Computed values

Calculations on As7PS12 [No. 6] with HSE06+D3 yield a computed E_gap of 1.72 eV.

Calculations on PbZnSSe [No. 160] (under 0.5 GPa pressure) with HSE yield a computed E_gap of 0.93 eV.

In the lab, Ca3GeO (Imma) shows a band gap of 0.8 eV (powder, diffuse reflectance). With HSE, we obtain for cubic antiperovskite Ca3GeO [Pm-3m] a computed E_gap of 0.55 eV.

Calculations on La2AgGa [Fm-3m] (on the lattice of La2AgSi) with optB86b-vdW yield a computed E_gap of 0.00 eV.